Compound  Symmetry  Case  Method  Remark  Result  measured
palladium disulfide (PdS₂)  No. 61  (010)-oriented surface, 8.4 Å film  LDA  -  mean density of states in a window of roughly ±0.2 eV centred on EF 0.339 states/eV per atom  -
MoPt  -  thin (001)-oriented layer, about 10 Å thick ({10-10} on the underlying hexagonal axes), with Ge for the outermost Pt  vdW-DF-cx  -  mean density of states in a window of roughly ±0.2 eV centred on EF 0.682 states/eV per atom  -
TiNbGe₂Si₂(100) surface  No. 5  8.5 Å film  GGA-PBE  -  mean density of states in a window of roughly ±0.2 eV centred on EF 0.583 states/eV per atom  -
NiAuSn₈  No. 21  -  r²SCAN  -  mean density of states in a window of roughly ±0.2 eV centred on EF 0.328 states/eV per atom  -
B31 manganese phosphide  -  -  LDA  -  mean density of states in a window of roughly ±0.2 eV centred on EF 0.511 states/eV per atom; spin polarization ratio near the Fermi energy -50.98 %; maximum atom-resolved spin moment 1.611 μB  ordered moment 1.3 μB (for Mn)
molybdenum monocarbide (MoC)  -  thin (10-10)-oriented layer, about 10 Å thick, with P for the outermost C  GGA-PBE  -  mean density of states in a window of roughly ±0.2 eV centred on EF 0.541 states/eV per atom  -
NiAg₃(111) surface  No. 221  9.2 Å film  GGA-PBE  doubtful  mean density of states in a window of roughly ±0.2 eV centred on EF 0.643 states/eV per atom  -
tetragonal tungsten disilicide(100) surface  No. 139  9.7 Å film  WC  -  mean density of states in a window of roughly ±0.2 eV centred on EF 0.523 states/eV per atom  -